Simulation summary

tetragonal Ru2GaV (P4/mmm) was studied in hybrid DFT (HSE06), where its mean atomic volume equals 13.2 Å³/atom. Within hybrid DFT (HSE06), tetragonal BiMgNaO4 (I-4) (at 20 GPa) is found to have a mean atomic volume of 11.4 Å³/atom. tetragonal ordered InAs0.75Sb0.25 (P-4m2) was studied in GFN1-xTB (tight binding), where its mean atomic volume equals 29.7 Å³/atom. cubic WLuF6 (Fm-3m) was studied in DFT (r2SCAN), where its mean atomic volume equals 18.1 Å³/atom. rhombohedral AgAu (R-3m) was studied in DFT (LDA), where its mean atomic volume equals 16.3 Å³/atom. rhombohedral Pb5SiC2 (R3m) was studied in SG4, where its mean atomic volume equals 24.5 Å³/atom. Within DFT (r2SCAN), Cs2KRbTe2 (P-4m2) is found to have a mean atomic volume of 55.0 Å³/atom. TaPSe (Immm) was studied in DFT (r2SCAN), where its mean atomic volume equals 17.5 Å³/atom. orthorhombic CuZnSr3O5 (Imm2) was studied in hybrid DFT (HSE06), where its mean atomic volume equals 14.2 Å³/atom. tetragonal Y3MgSi2 (P4/mmm) was studied in MS-B86bl, where its mean atomic volume equals 23.8 Å³/atom. SrMg2In2 (I4/mmm) was studied in HISS, where its mean atomic volume equals 28.7 Å³/atom. Within vdW-DF-cx, orthorhombic Cu2GeS3 (Imm2) is found to have a mean atomic volume of 18.6 Å³/atom. Within hybrid DFT (HSE06), tetragonal AuNaCs2O (P4/mmm) is found to have a mean atomic volume of 33.0 Å³/atom. Within N12, cubic Al2CuTi (Fm-3m) is found to have a mean atomic volume of 14.6 Å³/atom. Pb2CdSnTe4 (P4mm) was studied in DFT (LDA), where its mean atomic volume equals 30.3 Å³/atom. Within DFT (PBEsol), orthorhombic AuRb2Cl (Cmcm) (uniaxial strain ∥ [010]: -1.2%) is found to have a mean atomic volume of 35.2 Å³/atom. BaCO3 (R3m) was studied in WC, where its mean atomic volume equals 14.7 Å³/atom. In the lab, BaCO3 (Pnma) shows a volume of 15.23 Å³/atom (diffraction). Within DFT (PBEsol), tetragonal ZnCd4SeTe4 (I-4m2) (ε_biax = -2.25% in the (001) plane) is found to have a mean atomic volume of 31.1 Å³/atom. Within rigid-ion Morse (force field), α-Li2O (uniaxial strain ∥ [001]: +3%) is found to have a mean atomic volume of 8.3 Å³/atom. Experiment gives unstrained Li2O (Fm-3m) a volume of 8.18 Å³/atom (diffraction). monoclinic Al2Sr3As3P (C2) (uniaxial strain ∥ [100]: -1.2%) was studied in BEEF-vdW, where its mean atomic volume equals 27.0 Å³/atom. h-BN (P63/mmc) (uniaxial strain ∥ [1-100]: -1.5%) was studied in GFN1-xTB (tight binding), where its mean atomic volume equals 9.2 Å³/atom. In the lab, unstrained BN (P63/mmc) shows a volume of 9.04 Å³/atom (diffraction). Within PET-OMAD-S (machine-learned potential), trigonal Zn2CaBaGe2 (P-3m1) is found to have a mean atomic volume of 23.5 Å³/atom. FrCsAgInCl6 (F-43m) was studied in DFT (PBEsol), where its mean atomic volume equals 28.2 Å³/atom. orthorhombic SiHF3 (Cmc21) (at 1.5 GPa) was studied in rVV10, where its mean atomic volume equals 12.4 Å³/atom.